C12H12S4 (P21/c), at 0.5 GPa by r2SCAN+D3(BJ) => mean atomic volume 9.7 Å³ per atom [measured: C12H12S4 (P21/c) at ambient pressure: volume = 10.66 Å³/atom (296 K, diffraction)]
Ga5Al3As8 (Cm), at 8 GPa by PET-OMat-S (machine-learned potential) => mean atomic volume 21.4 Å³ per atom